Computed values

r2SCAN+rVV10 gives LiFeSi₂O₆ pyroxene in C2/c (remark: not the ground state) a volume per atom of 10.4 Å^3/atom. Measurements on it find a volume of 10.42 Å³/atom (diffraction).
rev-vdW-DF2 gives the (11-20) surface of Ti3MoC4 in R-3m (7.6 Å film) an electron work function of 4.15 eV.
PET-OMat-S (machine-learned potential) gives Ru₃Ni₃GeSi₂ in P6̄2m a K0 of 224 GPa.
r²SCAN gives the (001) surface of Mg2Y in I41/amd (20.6 Å film) a mean nearest-neighbor separation of 3.199 Å, a film thickness (nucleus to nucleus) of 18.38 Å and a minimum atomic pair distance r_min of 3.079 Å.
r²SCAN predicts that InHBr in C2/m has an enthalpy of formation of -0.53 eV atom⁻¹.
PBEsol predicts that CsMnBr₃ in P6₃/mmc (remark: not the ground state) has a computed VBM–CBM gap of 0.85 eV.
PET-OMAD-S (machine-learned potential) predicts that Mg₂CdHgTe₄ in P3m1 has a softest optical mode frequency at q = 0 (negative if unstable) of 18.47 1/cm.
WC gives CuAgCdGeSTe₃ in P1 (remark: doubtful: it includes the strain energy of another functional's geometry) an enthalpy of mixing ΔH_mix from the Cm end members Cu₂CdGeSTe₃ and Ag₂CdGeSTe₃ of -1.087 meV atom⁻¹.
r²SCAN gives a palladium-on-tantalum substitution in theta-TaN in P6̄m2 (1 in every 18 substituted) a length of lattice vector a of 2.945 Å, a cell length c of 2.875 Å, an average distance from the dopant site to its 6 nearest neighbors of 2.384 Å and a change in cell volume per atom of 0.306 %.
PBEsol gives YPdAs in P4/nmm a DOS near EF (about ±0.4 eV) of 0.170 states/eV per atom.
OFR2 gives Mo substituting for Nb in NbIr2Rh in P4/mmm (1 in 8) a DOS near EF (about ±0.4 eV) of 0.482 states/eV per atom.
PBEsol predicts that the (110) facet of ScTa₄Fe₅ in P4/mmm (6.4 Å thin film) has a surface energy per unit area of 2.55 J m⁻².
r2SCAN+D4 predicts that a neutral barium vacancy in BaSr₂S₃ in P3̄m1 (supercell of 24 atoms) (remark: doubtful: the moment doesn't fit the electron count, so bands are partly filled on this k-mesh) has a net μ_spin per cell of 1.758 Bohr magnetons and a largest atomic spin magnetic moment of 0.139 Bohr magnetons.
vdW-DF-cx gives the (10-11) surface of ilmenite-type MgGeO3 in R-3 (16.4 Å film) (remark: doubtful: it includes the strain energy of another functional's geometry) a surface energy per unit area of 1.93 J m⁻².
r²SCAN predicts that a tin-on-aluminum substitution (next to 6 Al, 3 Ta and 3 Zr) in Zr₃Ta₃Al₂C₄ in P3m1 (1 in every 6 substituted) has a DOS near EF (about ±0.4 eV) of 0.298 states/eV per atom.
r²SCAN gives a neutral silicon vacancy (next to 1 Fe, 6 Mn and 6 Si) in Mn₃FeSi₄ in R3 (supercell of 32 atoms) a DOS near EF (about ±0.4 eV) of 0.408 states/eV per atom, a spin polarisation in the vicinity of the Fermi level of -39.32 %, a net μ_spin per cell of 32.72 Bohr magnetons and a largest atomic spin magnetic moment of 2.707 Bohr magnetons.